DFT results

Task: estimate the GGA-PBEsol result for hexagonal LuNi5 (P6/mmm, no. 191) ((11-20) biaxial strain, ε∥ = +2.4%, ε⊥ = 0).
Answer: average distance from each atom to its closest neighbor 2.467 Å, minimum first-shell distance around Ni 2.380 Å and maximum distance from Ni to its first-shell neighbors 2.446 Å

Task: estimate the GFN1-xTB (tight binding) result for orthorhombic InAl2P3 (Pmm2, no. 25) (+1% strain applied along the [010] axis).
Answer: energy difference ΔE with respect to the unstrained lattice 0.586 meV per atom and uniaxial stress (+ tensile, − compressive) 0.830 GPa

Task: estimate the PET-OMAD-S (machine-learned potential) result for orthorhombic HfTa2MoC4 (Pmm2, no. 25).
Answer: formation enthalpy -0.59 eV atom⁻¹

Q: What does SevenNet-l3i5 (machine-learned potential) give for tetragonal Na2Zn2CS (P4mm, no. 99) (remark: without LO-TO splitting)?
A: The highest-frequency Γ mode without LO–TO splitting is 514 cm⁻¹.

Task: estimate the GGA-PBEsol result for rhombohedral In3AlN4 (R3m, no. 160) (-3% equibiaxial strain in (10-10)) (remark: doubtful: the gap is so narrow that the bands may be crossed or inverted).
Answer: calculated Eg 0.08 eV

Task: estimate the DFT-LDA result for monoclinic InGa2Al2Sb5 (Cm, no. 8).
Answer: CBM effective mass 0.03 m₀

Q: What does GGA-PBEsol give for orthorhombic CrTiHfN3 (Imm2, no. 44) (+1% equibiaxial strain in (001))?
A: The D(E) averaged from about 0.2 eV below to about 0.2 eV above EF is 0.354 states/eV per atom, the spin polarisation in the vicinity of the Fermi level is -19.25 %, the highest spin moment of any atom is 1.983 μB, the energy difference ΔE with respect to the unstrained lattice is 2.911 meV per atom and the ⟨σ∥⟩ (tension positive) is 5.042 GPa.

Q: What does GGA-PBEsol give for monoclinic RuPt2NiGe4 (Pm, no. 6) (-4.5% strain applied along the [010] axis)?
A: The D(E) averaged from about 0.2 eV below to about 0.2 eV above EF is 0.448 states/eV per atom, the energy difference ΔE with respect to the unstrained lattice is 4.152 meV per atom and the uniaxial stress (+ tensile, − compressive) is -1.414 GPa.

Q: What does GGA-PBE give for orthorhombic LaReFe9Co2 (Imm2, no. 44)?
A: The mean atomic volume is 13.3 Å³ per atom.

Q: What does GGA-PBE give for orthorhombic PtPdFe2 (Pmmm, no. 47)?
A: The calculated Eg is 0.00 eV.

Q: What does PBE+D3(BJ) give for Bi8Te9 (R-3m) (+0.75% biaxial strain in the (0001) plane)?
A: The strain perpendicular to the (0001) plane is -0.839 %.

Q: What does DFT-LDA give for rutile SnO2 (P42/mnm) (+3% biaxial strain in the (001) plane, other dimensions held) (remark: without LO-TO splitting)?
A: The highest-frequency Γ mode without LO–TO splitting is 682 cm⁻¹.
In the lab, unstrained SnO2 (rutile, P42/mnm) shows a highest zone-centre phonon of 779.2 cm⁻¹ (powder, Raman).